Calculated properties

Within r²SCAN+rVV10, Rb2PdI5Br (space group I4mm) is found to have a calculated bandgap energy of 0.00 eV.

CsRbZnBrCl3 (space group Pnma) was studied in r2SCAN, where its mean atomic volume equals 33.0 Å³ per atom.

Within r2SCAN, FeRhO3 (space group R-3) is found to have a r2SCAN saturation magnetization μ_0M_s of 0.00 T.

KBe2(BO3)F2 (space group R32) (start: r²SCAN) was studied in G0W0 from r²SCAN, where its smallest direct quasiparticle gap from G0W0 on top of r2SCAN equals 10.13 eV and its difference between the direct and fundamental band gaps (G0W0 from r2SCAN) equals 0.00 eV. Experiment gives KBe2(BO3)F2 (R32) an optical gap of 8.43 eV (UV absorption edge).

Within r2SCAN, CrZnSbTe (space group P63mc) is found to have a mean atomic volume of 25.0 Å³ per atom.

Within PBE, Y3Ni3Sb2Te (space group Imm2) is found to have a formation enthalpy of -0.86 eV atom⁻¹.

CuTa3O8 (space group Amm2) (without spin polarization) was studied in PBE, where its mean atomic volume equals 11.5 Å³ per atom.

PaNiGa (space group F-43m) was studied in HSE06, where its calculated E_g^dir equals 0.54 eV.

ReP4 (space group Pbca) was studied in r2SCAN, where its theoretical density equals 6.54 g/cc, its signed distance to the hull of all other phases (positive above) equals -69 meV/atom and its cohesive energy (E_coh) equals 4.62 eV atom⁻¹. As measured, it has a density of 6.6 g/cm³ (orthorhombic, 298 K, X-ray density).

FrCsTe (space group F-43m) was studied in r²SCAN+rVV10, where its magnetic moment per atom equals 0.00 Bohr magnetons per atom.

PrPtH5 (space group Pmc21) was studied in r2SCAN, where its theoretical density equals 7.99 g/cc and its signed distance to the hull of all other phases (positive above) equals 25 meV/atom.

Within r2SCAN, KCo2S3 (space group Cmcm) is found to have a site magnetic moment (max.) of 2.11 μB, a spontaneous magnetization of 0.00 T, an absolute value of the spin polarization at E_F of 0.0 % and an energy change from FM to the most stable non-FM ordering of -94 meV per magnetic atom.